DFT results

| crystal | symmetry | theory | remark | result | lab value |
|---|---|---|---|---|---|
| tetragonal Sc2TcPd | No. 123 | r2SCAN | the magnetic order is undecided | highest magnetic moment on any atom 0.13 Bohr magnetons; spontaneous magnetization 0.02 T; abs((N_↑ − N_↓)/(N_↑ + N_↓)) at EF 9 %; ferromagnetic stabilization energy relative to the lowest competing magnetic order 1 meV per magnetic atom | - |
| orthorhombic CuVO2F2 | No. 63 | r2SCAN+rVV10 | - | highest magnetic moment on any atom 0.37 Bohr magnetons; spontaneous magnetization 0.00 T; ferromagnetic stabilization energy relative to the lowest competing magnetic order -16 meV per magnetic atom | - |
| Cr2SeCl2 | P63/mmc | r2SCAN+rVV10 | the magnetic order is undecided | highest magnetic moment on any atom 3.58 Bohr magnetons; spontaneous magnetization 0.90 T; abs((N_↑ − N_↓)/(N_↑ + N_↓)) at EF 100 %; ferromagnetic stabilization energy relative to the lowest competing magnetic order 2 meV per magnetic atom | - |
| trigonal Ca2Y7As6 | No. 164 | r2SCAN | - | highest magnetic moment on any atom 0.07 Bohr magnetons; spontaneous magnetization 0.00 T; abs((N_↑ − N_↓)/(N_↑ + N_↓)) at EF 0.0 %; ferromagnetic stabilization energy relative to the lowest competing magnetic order -101 meV per magnetic atom | - |
| Rb2InCrBr6 | P-1 | r2SCAN | - | highest magnetic moment on any atom 3.00 Bohr magnetons; spontaneous magnetization 0.00 T; ferromagnetic stabilization energy relative to the lowest competing magnetic order -16 meV per magnetic atom | - |
| cubic ScRh2Sn | No. 225 | r2SCAN | - | highest magnetic moment on any atom 0.37 Bohr magnetons; spontaneous magnetization 0.13 T; abs((N_↑ − N_↓)/(N_↑ + N_↓)) at EF 26 %; ferromagnetic stabilization energy relative to the lowest competing magnetic order 12 meV per magnetic atom | - |
| cubic UBeB12 | No. 216 | r2SCAN | - | highest magnetic moment on any atom 1.22 Bohr magnetons; spontaneous magnetization 0.00 T; abs((N_↑ − N_↓)/(N_↑ + N_↓)) at EF 0.0 %; ferromagnetic stabilization energy relative to the lowest competing magnetic order -27 meV per magnetic atom | - |
| rutile iron difluoride | - | r2SCAN+U | - | highest magnetic moment on any atom 3.45 Bohr magnetons; spontaneous magnetization 0.00 T; ferromagnetic stabilization energy relative to the lowest competing magnetic order -19 meV per magnetic atom | ordered moment 4.05 μB (rutile, powder, for Fe, neutron diffraction); FeF2 (amorphous): saturation moment per atom 1.3 μB (film, approximate; saturated at high field, below 21 K, magnetization) |
| skutterudite RuSb3 | - | r2SCAN | the magnetic order is undecided | highest magnetic moment on any atom 0.06 Bohr magnetons; spontaneous magnetization 0.01 T; abs((N_↑ − N_↓)/(N_↑ + N_↓)) at EF 2 %; ferromagnetic stabilization energy relative to the lowest competing magnetic order 0.0 meV per magnetic atom | - |
| tetragonal Ba4AgPbP | No. 123 | r2SCAN | - | highest magnetic moment on any atom 0.04 Bohr magnetons; spontaneous magnetization 0.01 T; abs((N_↑ − N_↓)/(N_↑ + N_↓)) at EF 29 % | - |
| cubic PuMgRh2 | No. 225 | r2SCAN | - | highest magnetic moment on any atom 4.46 Bohr magnetons; abs((N_↑ − N_↓)/(N_↑ + N_↓)) at EF 44 % | - |
| tetragonal Ba2YCu3O6 | - | r2SCAN+rVV10 | - | highest magnetic moment on any atom 0.50 Bohr magnetons; spontaneous magnetization 0.00 T; ferromagnetic stabilization energy relative to the lowest competing magnetic order -63 meV per magnetic atom | ordered moment 0.64 μB (single crystal, for Cu, neutron diffraction) |
| orthorhombic Li2CrO3 | No. 71 | HSE06 | - | highest magnetic moment on any atom 1.72 Bohr magnetons; spontaneous magnetization 0.48 T | - |
| monoclinic Li6NiCo2O6F3 | No. 12 | r2SCAN+U | the magnetic order is undecided | highest magnetic moment on any atom 0.98 Bohr magnetons; spontaneous magnetization 0.08 T; ferromagnetic stabilization energy relative to the lowest competing magnetic order 0.0 meV per magnetic atom | - |
| orthorhombic LaY2Ge | No. 63 | r2SCAN | - | highest magnetic moment on any atom 0.31 Bohr magnetons; spontaneous magnetization 0.22 T; abs((N_↑ − N_↓)/(N_↑ + N_↓)) at EF 6 %; ferromagnetic stabilization energy relative to the lowest competing magnetic order 12 meV per magnetic atom | - |
| K2Li3Sb | P-3m1 | r2SCAN | - | highest magnetic moment on any atom 0.07 Bohr magnetons; spontaneous magnetization 0.02 T; abs((N_↑ − N_↓)/(N_↑ + N_↓)) at EF 28 % | - |
| rhombohedral Zr2V3Os | No. 166 | r2SCAN | the magnetic order is undecided | highest magnetic moment on any atom 0.35 Bohr magnetons; spontaneous magnetization 0.01 T; abs((N_↑ − N_↓)/(N_↑ + N_↓)) at EF 4 %; ferromagnetic stabilization energy relative to the lowest competing magnetic order -1 meV per magnetic atom | - |
| cubic ScTc | No. 221 | r2SCAN | the magnetic order is undecided | highest magnetic moment on any atom 0.90 Bohr magnetons; spontaneous magnetization 0.34 T; abs((N_↑ − N_↓)/(N_↑ + N_↓)) at EF 41 %; ferromagnetic stabilization energy relative to the lowest competing magnetic order 2 meV per magnetic atom | - |
| cubic RhO2 (rhodium(IV) oxide) | No. 205 | r2SCAN | - | highest magnetic moment on any atom 0.34 Bohr magnetons; spontaneous magnetization 0.33 T; abs((N_↑ − N_↓)/(N_↑ + N_↓)) at EF 30 %; ferromagnetic stabilization energy relative to the lowest competing magnetic order 15.9 meV per magnetic atom | - |
| rhombohedral AuCrSeS | No. 160 | r2SCAN | - | highest magnetic moment on any atom 2.79 Bohr magnetons; spontaneous magnetization 0.00 T; ferromagnetic stabilization energy relative to the lowest competing magnetic order -3.5 meV per magnetic atom | - |
| o-MoRuP | - | r2SCAN | - | highest magnetic moment on any atom 0.49 Bohr magnetons; spontaneous magnetization 0.00 T; abs((N_↑ − N_↓)/(N_↑ + N_↓)) at EF 0.0 %; ferromagnetic stabilization energy relative to the lowest competing magnetic order -8 meV per magnetic atom | - |
| trigonal MnAg2P2 | No. 164 | r2SCAN | - | highest magnetic moment on any atom 3.56 Bohr magnetons; spontaneous magnetization 0.45 T; abs((N_↑ − N_↓)/(N_↑ + N_↓)) at EF 54 %; ferromagnetic stabilization energy relative to the lowest competing magnetic order 47 meV per magnetic atom | - |
| orthorhombic CuNi2O4 | No. 65 | r2SCAN | - | highest magnetic moment on any atom 1.35 Bohr magnetons; spontaneous magnetization 0.00 T; abs((N_↑ − N_↓)/(N_↑ + N_↓)) at EF 0.0 %; ferromagnetic stabilization energy relative to the lowest competing magnetic order -22 meV per magnetic atom | - |
| trigonal LiCrSe2 | No. 164 | r2SCAN | the magnetic order is undecided | highest magnetic moment on any atom 2.94 Bohr magnetons; spontaneous magnetization 0.47 T; ferromagnetic stabilization energy relative to the lowest competing magnetic order 0.0 meV per magnetic atom | - |
| orthorhombic MnSbS2Cl | No. 62 | r2SCAN+rVV10 | - | highest magnetic moment on any atom 4.31 Bohr magnetons; spontaneous magnetization 0.00 T; ferromagnetic stabilization energy relative to the lowest competing magnetic order -32 meV per magnetic atom | - |
| trigonal VSe2 (vanadium(IV) selenide) | No. 164 | PBEsol | the magnetic order is undecided | highest magnetic moment on any atom 0.31 Bohr magnetons; spontaneous magnetization 0.00 T; abs((N_↑ − N_↓)/(N_↑ + N_↓)) at EF 0.0 %; ferromagnetic stabilization energy relative to the lowest competing magnetic order -2 meV per magnetic atom | - |
| rhombohedral Sr2CaCu2 | No. 166 | r2SCAN+rVV10 | the magnetic order is undecided | highest magnetic moment on any atom 0.06 Bohr magnetons; spontaneous magnetization 0.01 T; abs((N_↑ − N_↓)/(N_↑ + N_↓)) at EF 0.0 % | - |
| tetragonal Mn3CuAu | No. 129 | r2SCAN | - | highest magnetic moment on any atom 3.94 Bohr magnetons; spontaneous magnetization 0.00 T; abs((N_↑ − N_↓)/(N_↑ + N_↓)) at EF 0.0 %; ferromagnetic stabilization energy relative to the lowest competing magnetic order -321 meV per magnetic atom | - |
| tetragonal La2LuYSb2 | No. 115 | r2SCAN | the magnetic order is undecided | highest magnetic moment on any atom 0.14 Bohr magnetons; spontaneous magnetization 0.02 T; abs((N_↑ − N_↓)/(N_↑ + N_↓)) at EF 48 %; ferromagnetic stabilization energy relative to the lowest competing magnetic order 4 meV per magnetic atom | - |
| YTiGeH | I4/mmm | r2SCAN | the magnetic order is undecided | highest magnetic moment on any atom 0.67 Bohr magnetons; spontaneous magnetization 0.14 T; abs((N_↑ − N_↓)/(N_↑ + N_↓)) at EF 6 %; ferromagnetic stabilization energy relative to the lowest competing magnetic order 0.0 meV per magnetic atom | - |
| rhombohedral LiMoN2 | No. 160 | r2SCAN | the magnetic order is undecided | highest magnetic moment on any atom 0.11 Bohr magnetons; spontaneous magnetization 0.08 T; abs((N_↑ − N_↓)/(N_↑ + N_↓)) at EF 30 %; ferromagnetic stabilization energy relative to the lowest competing magnetic order 3.2 meV per magnetic atom | - |
| hexagonal TaVN2 | No. 174 | r2SCAN | the magnetic order is undecided | highest magnetic moment on any atom 0.20 Bohr magnetons; spontaneous magnetization 0.00 T; abs((N_↑ − N_↓)/(N_↑ + N_↓)) at EF 0.0 %; ferromagnetic stabilization energy relative to the lowest competing magnetic order -1 meV per magnetic atom | - |